Crystal, Symmetry, System, Theory, Remark, Result, experimental value
orthorhombic Pt4GeSi, Cmmm, "neutral V_Ge, 24 atoms per supercell, pure elements as reference", DFT (PBE), -, E_f 2.00 eV, -
corundum-type In2O3, R-3c, "Ge_In, dopant: Ge, 12.5%", DFT (r2SCAN), -, unit-cell parameter a 5.482 Å; c 14.49 Å; ⟨d⟩ from the doped site to its 6 NNs 1.979 Å; atomic volume change ΔΩ/Ω_0 -1.973 %, -
wolframite-type ScTaO4, -, -, RPBE, -, computed electronic band gap 3.95 eV, -
CdHg2Zn5S8, Pm, -, DFT (PBE), doubtful: it includes the strain energy of another functional's geometry, mixing enthalpy with respect to Pm Hg3Zn5S8 and Pm Cd3Zn5S8 0.069 meV per atom, -
NaBi, P4/mmm, -, PET-OMAD-S (machine-learned potential), -, heat of formation -0.32 eV atom⁻¹, formation enthalpy -15.6 kcal/mol (298 K)
rhombohedral Ga3AlO6, R3, -, DFT (LDA), -, heat of formation -2.50 eV atom⁻¹, -
monoclinic GeSi2N4, P2_1/m, "Sb_Ge, 1 in every 4 substituted", DFT (LDA), "doubtful: the moment doesn't fit the electron count, so bands are partly filled on this k-mesh", total spin moment per cell 0.875 Bohr magnetons; maximum site-projected spin moment 0.165 Bohr magnetons, -
rhombohedral SnSb2Te4, R-3m, -, rev-vdW-DF2, -, unit-cell parameter a 4.370 Å; c 41.44 Å; volumetric mass density 6.342 g/cc; average nearest-neighbor distance ⟨d_NN⟩ 3.084 Å; average interlayer spacing 13.81 Å, "a = 4.298, c = 41.57 Å (X-ray diffraction), density 6.493 g/cm³ (trigonal, calculated from lattice parameters)"
rhombohedral InGaO3, R3c, "neutral V_Ga, 40 atoms per supercell, pure elements as reference", DFT (r2SCAN), -, E_f 9.63 eV, -
TaN, P-62m, "(10-10) surface, 10.5 Å film", DFT (PBEsol), -, computed electronic band gap 0.00 eV, "bulk TaN (ε, hexagonal, P-62m): band gap 0 eV (a metal, no gap)"
orthorhombic HfTiZr3N5, Imm2, -, revPBE, -, heat of formation -1.80 eV atom⁻¹, -
monoclinic W4SeTe7, Pm, "neutral V_Te (site 6 of 7), 24 atoms per supercell, pure elements as reference", optB88-vdW, doubtful: it includes the strain energy of another functional's geometry, E_f 2.21 eV, -
alpha-Ga2O3, -, "(0001)-oriented surface, thickness t = 9.0 Å", DFT (PBE), doubtful: it includes the strain energy of another functional's geometry, surface formation energy 1.02 J/m2, -
Sn2S3Te, Pmc21, -, DFT (LDA), -, D(E) averaged from about 0.4 eV below to about 0.4 eV above E_F 0.212 states/eV per atom, -
orthorhombic BaSrCuO3, Imm2, -, SevenNet-l3i5 (machine-learned potential), -, G_H 45.43 GPa; VRH Young's modulus 116.3 GPa; Poisson's ratio (Hill) 0.280; longitudinal acoustic velocity (polycrystalline average) 5.105 km/s; aggregate shear-wave velocity V_S 2.822 km/s; Debye temperature Θ_D from the average sound velocity 369.0 K, -
SnGe2SeTe2, P3m1, -, revPBE, -, computed widest gap in the density of states around E_F 0.621 eV; computed gap between the highest occupied and lowest unoccupied levels 0.621 eV, -